Calculations on CCl2F3I in Cmce with HSE06+D3(BJ) yield a theoretical direct band gap of 3.329 eV and a harmonic mean of the directional hole effective masses of 1.348 m_e. Calculations on Sr2AsBr in R-3m (fixed Sr2AsCl cell) with HSE06 yield a theoretical direct band gap of 2.204 eV, a harmonic mean of the directional hole effective masses of 0.625 m_e, an arithmetic mean of the Voigt and Reuss shear moduli of 21.42 GPa, an aggregate Young's modulus Y (VRH) of 53.76 GPa, an elastic stiffness coefficient c11 of 72.17 GPa and an elastic stiffness coefficient c12 of 22.51 GPa. With r2SCAN+rVV10, we obtain for SnY4S7 in P-3m1 a theoretical direct band gap of 1.767 eV. Calculations on Hf2SSe3 in P3m1 ((0001) plane strained biaxially by -3%) with HSE06 yield a theoretical direct band gap of 1.865 eV. Experimentally, unstrained Hf2SSe3 (alloy, P-3m1) has a band gap of 1.35 eV (300 K, optical absorption edge).